AgPbAlTe3 (Cm) by HSE06 => computed direct band gap 1.683 eV
rhombohedral H₄GeNCl₃ (R3), at 1 GPa by HSE06+D3 => computed direct band gap 2.972 eV
orthorhombic ordered In₀.₂₅Ga₀.₂₅Al₀.₅Sb (Amm2) by PBEsol (remark: doubtful: the gap is so narrow that the bands may be crossed or inverted) => computed direct band gap 0.131 eV
tetragonal HfSnO₄ (hafnium tin oxide) (I4̄m2), +1.6% biaxial strain in the (110) plane by HSE06 => computed direct band gap 4.988 eV
B20 RuGe, +2% uniaxial strain along [111], other dimensions held by HSE06 (remark: doubtful) => computed direct band gap 0.648 eV [measured: unstrained RuGe (B20 cubic, P213): band gap 0.15 eV (ceramic, electrical resistivity)]
monoclinic Sr₂MgTeO₆ (C2/m) by DD-RSH-CAM => computed direct band gap 6.378 eV
rhombohedral SrLaPS (R3m) by TM => computed direct band gap 1.080 eV
rhombohedral ordered ZnS₀.₂Se₀.₈ (R3m), +1.2% biaxial strain in the (11-20) plane by GW (G₀W₀@PBEsol) => computed direct band gap 2.302 eV [measured: ZnS0.2Se0.8 (P63mc): band gap 2.84 eV (nanostructure, UV-vis absorption edge)]
tetragonal ordered Cd₀.₅Mg₀.₅S₀.₅Se₀.₅ (P4̄m2) by evGW0@r2SCAN => computed direct band gap 3.221 eV
tetragonal B₂NP (I4̄2d) by HSE06 => computed direct band gap 3.356 eV
trigonal In₂ZrF₆ (indium zirconium fluoride) (P3̄m1), -1.2% biaxial strain in the (0001) plane by HSE06 => computed direct band gap 4.457 eV
rhombohedral K₂TlAsCl₆ (R3) by DSH => computed direct band gap 3.887 eV
chalcopyrite ZnGeP₂ (I4̄2d), +3.38% shear strain between [100] and [001] by r2SCAN+D3(BJ) => computed direct band gap 1.478 eV [measured: unstrained ZnGeP2 (chalcopyrite, I-42d): smallest direct gap 2.37 eV (298 K)]
rhombohedral CS₁₄ (R3̄m), at 6 GPa by HSE06+D3 => computed direct band gap 3.213 eV
rhombohedral AuNCO (R3̄), at 4 GPa by DD-r2SCANH+SOC => computed direct band gap 3.359 eV
CaAg2GeS4 (I222), +1.5% uniaxial strain along [100] by MS0 => computed direct band gap 1.065 eV
trigonal ordered Mg₀.₅Cd₀.₅S₀.₅Te₀.₅ (P3m1), +1% uniaxial strain along [0001] by PBEsol => computed direct band gap 0.520 eV
monoclinic ordered CsCdBr₀.₅Cl₂.₅ (Cm) by GW (G₀W₀@HSE06) => computed direct band gap 5.737 eV
monoclinic LuNbS₄ (lutetium niobium sulfide) (P2/c) by HSE06 => computed direct band gap 1.554 eV
tetragonal Sr₂AlTaO₆ (strontium aluminum tantalum oxide) (P4/mmm) by HISS => computed direct band gap 3.935 eV
CsLiAuBi (Ama2) by evGW0@PBEsol => computed direct band gap 0.659 eV
NaIF2 (P63/mmc) by HSE06 => computed direct band gap 1.857 eV
NaBiSTe (R3m) by vdW-DF3-opt2 => computed direct band gap 1.444 eV
orthorhombic AcBr₂I (Cmcm) by PBE0 => computed direct band gap 4.698 eV
tetragonal K₄OBrI (I4mm) by HSE06 => computed direct band gap 2.344 eV
orthorhombic CaB₂Se₄ (Cccm) by r2SCAN => computed direct band gap 1.777 eV
BaCaCdSe3 (Cmcm), on the lattice of BaCaCdS3 by TASK => computed direct band gap 3.291 eV
trigonal CsZnBiF₆ (cesium zinc bismuth fluoride) (P312) by r2SCANh => computed direct band gap 6.032 eV
tetragonal Sc₄Cu₄O₄SSe₃ (P4mm) by DD-RSH-CAM+SOC => computed direct band gap 2.785 eV
3R-WSe₂ by HSE06 => computed direct band gap 2.036 eV [measured: WSe2 (2H, P63/mmc): smallest direct gap 1.71 eV (77 K, A exciton transition energy, exciton binding not added)]
LiNbO3-type MgTiO₃ (R3c), -1% biaxial strain in the (10-10) plane by HSE06 => computed direct band gap 5.332 eV, energy relative to the unstrained structure 2.339 meV/atom, direction-averaged in-plane stress σip (positive for tension) -3.373 GPa [measured: unstrained MgTiO3 (R-3): band gap 3.7 eV (298 K)]
monoclinic Ba₂SrMgZn₂Se₆ (C2/m) by WC => computed direct band gap 1.995 eV